Computed values

[r2SCAN+rVV10] Tl2(SH)Br (No. 11): band centre from the valence band top (filled shells, S 3p) = -2.57 eV, electrons per atom (filled shells, Br 4p) = 5.4, band centre from the valence band top (filled shells, Br 4p) = -2.00 eV
[r2SCAN+U] Rb3Cu2NiCl9 (P-3m1): states at the Fermi level per eV per atom of its element (Cu 3d) = 0.45, states at the Fermi level per eV per atom of its element (Ni 3d) = 0.079, states at the Fermi level per eV per atom of its element (Cl 3p) = 0.15
[r2SCAN] Ca3NiCu2Al6 (No. 166): absorption of a small sphere in water (400 to 700 nm) = 20 μm²/μm³, absorption of a small sphere in water (700 to 1350 nm) = 4.5 μm²/μm³
[r2SCAN+U] NH4CuCl3 (No. 115): net moment = 0.00 μB/atom
[r2SCAN] beta-silicon nitride: shear modulus = 131 GPa, Young's modulus = 336 GPa, Poisson ratio = 0.28, density = 3.20 g/cm³, hydrostatic bulk modulus = 255 GPa, universal anisotropy index = 0.37; vs experiment: shear modulus 123 GPa (β), Young's modulus 310 GPa (ceramic, hot-pressed, >95% Si3N4), Poisson's ratio 0.28 (ceramic, hot-pressed, 97% Si3N4 with additives), density 3170 kg/m³ (β), bulk modulus 270 GPa (equation of state)
[r2SCAN] RbClF2 (No. 194): electrons per atom (filled shells, Rb 4p) = 6.0, band centre from the valence band top (filled shells, Rb 4p) = -7.94 eV, electrons per atom (filled shells, Cl 3p) = 4.6, band centre from the valence band top (filled shells, Cl 3p) = -1.63 eV, electrons per atom (filled shells, F 2p) = 5.5, band centre from the valence band top (filled shells, F 2p) = -2.59 eV
[r2SCAN] LiRhP2O7 (No. 4): nearest neighbours (P–O) = 1.52 Å, nearest neighbours (Li–O) = 1.93 Å, nearest neighbours (Rh–O) = 2.01 Å
[r2SCAN] HfAgAuZn (No. 216): mean Bader charge (Hf) = 1.76 e, mean Bader charge (Ag) = -0.62 e, mean Bader charge (Au) = -1.37 e, mean Bader charge (Zn) = 0.23 e
[r2SCAN+U shifted to the HSE06 gap] Li2NiGe3O8 (No. 212): onset of direct absorption at 10 per μm = 6.40 eV, direct absorption at 589 nm = 0.00 per μm, efficiency of an ideal solar cell 0.5 μm thick by direct absorption = 0.0 %
[r2SCAN+U shifted to the HSE06 gap] HgIn2UI6 (No. 1): refractive index at long wavelengths = 2.26, electronic permittivity = 5.10, refractive index at 589 nm = 2.45, birefringence at long wavelengths = 0.089, birefringence at 589 nm = 0.146, onset of direct absorption at 1 per μm = 1.72 eV
[r2SCAN] MoMnCo2 (Fm-3m): reflectance (450 nm) = 66 %, reflectance (550 nm) = 59 %, reflectance (633 nm) = 62 %, reflectance (650 nm) = 61 %
[r2SCAN] Rb3ZnB5O10 (P21/c): nearest neighbours (B–O) = 1.34 Å, nearest neighbours (Zn–O) = 1.94 Å, nearest neighbours (Rb–O) = 2.78 Å
[r2SCAN] Y2Ag2Al (Immm): mean Bader basin volume (Y) = 17.8 Å³, mean Bader basin volume (Ag) = 28.3 Å³, mean Bader basin volume (Al) = 21.5 Å³
[r2SCAN+U+rVV10] Tl2Fe(CO3)2 (No. 12): mean Bader basin volume (Tl) = 25.5 Å³, mean Bader basin volume (Fe) = 9.3 Å³, mean Bader basin volume (C) = 3.4 Å³, mean Bader basin volume (O) = 13.6 Å³
[r2SCAN+rVV10] Ba2SbSe3 (Immm), 121Sb Mössbauer spectrum: isomer shift against InSb (Sb) = -5.56 mm/s, quadrupole coupling (Sb) = 11.39 mm/s, field gradient Vzz (Sb) = -26.0 ×10²¹ V/m², field gradient's asymmetry (Sb) = 0.45
[r2SCAN] RhIrGe2 (P21/m), 193Ir Mössbauer spectrum: isomer shift against Ir metal (Ir) = -0.58 mm/s
[r2SCAN] CuGeF5 (No. 71): density = 4.19 g/cm³
[r2SCAN] BiZrO4 (No. 2): distance to the next valence band = 0.10 eV
[r2SCAN+rVV10] Ba4Se3Cl (No. 139): mean Bader charge (Ba) = 1.36 e, mean Bader charge (Se) = -1.51 e, mean Bader charge (Cl) = -0.91 e
[r2SCAN] NiMnSe2 (No. 164): electron mass (in the ab plane) = 0.49 m_e, electron mass (along c) = 0.79 m_e
[r2SCAN+rVV10] Ag2CdSiSe3S (Cm): bulk modulus = 55 GPa
[r2SCAN] ScNi3 (P63/mmc): volume = 12.6 Å³/atom
[r2SCAN] Ca3IrGa3Ge2 (No. 189): energy of formation = -0.65 eV/atom
[r2SCAN] CaLaMg (No. 107): wavelength (dip in reflectance) = 480 nm, reflectance (dip in reflectance) = 53 %
[HSE06] K4IO5 (No. 79): calculated band gap = 1.78 eV
[r2SCAN] Sc8Co2Ru (No. 12): shear modulus = 27.1 GPa, Young's modulus = 73.5 GPa, Poisson ratio = 0.36, density = 4.50 g/cm³, hydrostatic bulk modulus = 85.5 GPa, universal anisotropy index = 0.20
[r2SCAN] La2Ir3PtAl4 (No. 115): colour CIELAB (L*) = 76, colour CIELAB (a*) = 2, colour CIELAB (b*) = -6, colour CIELAB (C*) = 6
[r2SCAN+U] Ti3V2W(PO4)6 (No. 146): magnetisation = 0.10 T
[r2SCAN] SrAg9Sn2 (No. 166): states at the Fermi level per eV per atom of its element (Sr 4d) = 0.39, states at the Fermi level per eV per atom of its element (Ag 4d) = 0.034, states at the Fermi level per eV per atom of its element (Sn 5s) = 0.069, states at the Fermi level per eV per atom of its element (Sn 5p) = 0.58
[r2SCAN] Li7PaSe6 (No. 146): energy of formation = -1.46 eV/atom
[r2SCAN+rVV10] K2NaPaTe4 (No. 10): mean electron mass = 9.80 m_e
[r2SCAN] Pt7Ag4 (No. 8): plasma frequency = 4.18 eV, rms Fermi velocity = 3.50 ×10⁵ m/s, resistivity times mean free path = 11.8 ×10⁻¹⁶ Ω m², lowest plasma frequency = 2.84 eV, highest plasma frequency = 5.79 eV, resistivity times mean free path along best axis = 6.62 ×10⁻¹⁶ Ω m²